Computed values

According to HSE06, neutral antisite Sc on the Zn sublattice ($\mathrm{Sc_{Zn}}$) in Sc$_2$NbZn (P4/mmm) (32-atom cell) has a DOS near E$_F$ (about ±0.4 eV) of 0.677 states/eV per atom. According to r2SCAN, a neutral La vacancy in LaNi3Zn2 (P6/mmm) (36-atom cell) has a DOS near E$_F$ (about ±0.4 eV) of 0.496 states/eV per atom. According to WC, Ba$_2$Pt$_3$PdGa$_4$ (C222) has a DOS near E$_F$ (about ±0.4 eV) of 0.538 states/eV per atom. According to optPBE-vdW, an Y-for-La substitution ($\mathrm{Y_{La}}$) in La$_2$Ru$_2$CGe$_2$ (C2/m) (1 in 8) has a DOS near E$_F$ (about ±0.4 eV) of 0.522 states/eV per atom. At the optB88-vdW level, Pt substituting for Pd in Pd2AgZn (Fm-3m) (1 in 16) shows a DOS near E$_F$ (about ±0.4 eV) of 0.237 states/eV per atom. According to PBEsol, Zr4CoNi3 (Pmm2) has a DOS near E$_F$ (about ±0.4 eV) of 0.791 states/eV per atom. At the r²SCAN+rVV10+SOC level, Ba$_2$Zn$_4$Ga$_3$Ge (C222) shows a DOS near E$_F$ (about ±0.4 eV) of 0.427 states/eV per atom. According to optB88-vdW, a neutral Ga-site vacancy ($\mathrm{V_{Ga}}$) in MgPt$_2$Ga (I4/mmm) (32-atom cell) has a DOS near E$_F$ (about ±0.4 eV) of 0.229 states/eV per atom. At the r2SCAN level, a neutral Sb-site vacancy ($\mathrm{V_{Sb}}$) in TiMn$_2$Sb (Fm$\bar{3}$m) (32-atom cell) (remark: doubtful) shows a DOS near E$_F$ (about ±0.4 eV) of 0.451 states/eV per atom, a spin polarisation in the vicinity of the Fermi level of -34.32 %, a net spin magnetisation per cell of 39.88 μB and a highest spin moment of any atom of 3.612 μB. At the r2SCAN level, a Pt-for-Ni substitution ($\mathrm{Pt_{Ni}}$) in Ni$_2$Si$_3$ (P6$_3$/mmc) (1 in 12) shows a DOS near E$_F$ (about ±0.4 eV) of 0.262 states/eV per atom. According to r2SCAN, RuPt$_4$Cu$_2$Al (P4/mmm) has a DOS near E$_F$ (about ±0.4 eV) of 0.864 states/eV per atom. According to optB86b-vdW, Ti$_6$GeSi$_2$ (P31m) has a DOS near E$_F$ (about ±0.4 eV) of 0.750 states/eV per atom. According to HSE12s, Sc6Ga2N (Fm-3m) has a DOS near E$_F$ (about ±0.4 eV) of 0.773 states/eV per atom. At the r2SCAN level, a neutral Ru-site vacancy ($\mathrm{V_{Ru}}$) (next to 6 Ru, 2 Sb and 6 Ti) in Ti$_5$Ru$_6$Sb (Immm) (24-atom cell) (remark: doubtful: the average over energy may be far from the value at the Fermi level itself, and can even change the other way) shows a DOS near E$_F$ (about ±0.4 eV) of 0.231 states/eV per atom. At the r2SCAN level, Y$_3$RhIn$_3$Ge$_2$ (P$\bar{6}$2m) shows a DOS near E$_F$ (about ±0.4 eV) of 0.330 states/eV per atom. According to HISS, a Pt-for-Co substitution ($\mathrm{Pt_{Co}}$) in Co$_2$FeAl (Fm$\bar{3}$m) (1 in 16) (remark: doubtful) has a DOS near E$_F$ (about ±0.4 eV) of 0.318 states/eV per atom and a spin polarisation in the vicinity of the Fermi level of -18.96 %. At the r2SCAN level, Sb substituting for Se in Cu3AsSe4 (P-43m) (1 in 16) shows a DOS near E$_F$ (about ±0.4 eV) of 0.452 states/eV per atom. According to HSE06, D019 Fe3Ge (P63/mmc) has a DOS near E$_F$ (about ±0.4 eV) of 0.336 states/eV per atom, a spin polarisation in the vicinity of the Fermi level of -35.92 % and a highest spin moment of any atom of 3.105 μB. In experiments on it, the ordered moment is 2 μB (hexagonal kagome, Mn3Sn type, for Fe). According to LDA, Co$_3$PtAl$_4$ (Im$\bar{3}$m) has a DOS near E$_F$ (about ±0.4 eV) of 0.554 states/eV per atom, a spin polarisation in the vicinity of the Fermi level of 11.57 % and a highest spin moment of any atom of 0.367 μB. According to PBEsol, neutral antisite Cu on the In sublattice ($\mathrm{Cu_{In}}$) in Heusler TiCu$_2$In (32-atom cell) has a DOS near E$_F$ (about ±0.4 eV) of 0.467 states/eV per atom. At the r2SCAN level, a Mg-for-Cu substitution ($\mathrm{Mg_{Cu}}$) in θ-Al$_2$Cu (12.5% Mg) (remark: doubtful: the k-mesh, or the interpolation on it, may be too coarse) shows a DOS near E$_F$ (about ±0.4 eV) of 0.316 states/eV per atom. According to HSE06, neutral antisite Al on the Pt sublattice ($\mathrm{Al_{Pt}}$) in Y$_4$PtAl$_3$ (Pmm2) (32-atom cell) has a DOS near E$_F$ (about ±0.4 eV) of 0.620 states/eV per atom. At the HSE06 level, a B-for-N substitution ($\mathrm{B_{N}}$) (next to 6 W) in V$_2$W$_3$C$_2$N$_3$ (P3m1) (1 in 12) shows a DOS near E$_F$ (about ±0.4 eV) of 0.102 states/eV per atom. At the AM05 level, a Cd-for-Pd substitution ($\mathrm{Cd_{Pd}}$) in Ba$_2$SrPd (Immm) (20% Cd) shows a DOS near E$_F$ (about ±0.4 eV) of 0.947 states/eV per atom.